compound, symmetry, system, theory, remark, result, lab value
Ti2CdBr4, C2/m, -, r2SCAN+rVV10, -, theoretical band gap 0.00 eV, -
W2IrRh3Al2, "Fmm2, #42", -, r²SCAN, -, lattice constant a 5.646 Å; lattice constant b 5.661 Å; lattice constant c 13.96 Å; density 13.73 g/cm³; mean distance to the nearest neighbour 2.603 Å, -
ZrIr2Si, "Cmcm, #63", -0.75% equibiaxial strain in (010), PBEsol, -, "density of states within about 0.2 eV of the Fermi level 0.569 states/eV per atom; energy relative to the unstrained cell 2.580 meV/atom; mean in-plane stress, positive in tension -3.590 GPa", -
ScOI, C2/m, -3% biaxial strain in the (100) plane, HSE06+D3, -, lattice constant a 20.01 Å; lattice constant b 3.737 Å; lattice constant c 6.981 Å; density 4.792 g/cm³; mean distance to the nearest neighbour 2.380 Å; shortest distance from I to its first shell of neighbours 2.880 Å, "ScOI (C2/m): a = 19.333, b = 3.861, c = 7.224 Å (on the paper's own axes)"
MoZrTi2O8, P422, at 3 GPa, PBEsol+DMFT, -, largest lasting moment of a d shell in the paramagnet 1.798 μB; largest instantaneous moment of a d shell 2.152 μB, -
HfZr3STe7, "P3m1, #156", +0.8% equibiaxial strain in (0001), optB88-vdW, -, density of states within about 0.4 eV of the Fermi level 0.315 states/eV per atom, -
HoFe3B2, "P6/mmm, #191", -, HISS, -, spin polarisation near the Fermi level -60.30 %; largest spin moment on one atom 3.196 μB, -
RuCu2Al3, "P-3m1, #164", -, BEEF-vdW, -, formation energy -0.39 eV per atom, -
Ti3Ni2Cu, "P-3m1, #164", -, PBEsol, -, volume 13.4 Å³ per atom, -
Co3IrGe4, C2/m, -, r2SCAN+rVV10, -, formation energy -0.10 eV per atom, -
FeSi-type RuSi, P213, -, PBEsol, -, theoretical smallest direct gap 0.335 eV, band gap = 0.26 eV (electrical transport)
In2Al3As3Bi2, Imm2, -, HSE06, -, theoretical smallest direct gap 0.220 eV, -
Ca3Mg2Cu2As4, "P-3m1, #164", -, PBEsol, doubtful: the gap is so narrow that the bands may be inverted, mean electron effective mass 0.39 electron masses, -
Sr2UNiO6, "Fm-3m, #225", -, TASK, -, net magnetic moment 0.20 μB per atom, -
Sc4CoCu3, Pmm2, -, PBEsol, -, volume 16.7 Å³ per atom, -
CaHfPb2O6, "F-43m, #216", -, MACE-MPA-0 (machine-learned potential), -, formation energy -2.17 eV per atom, -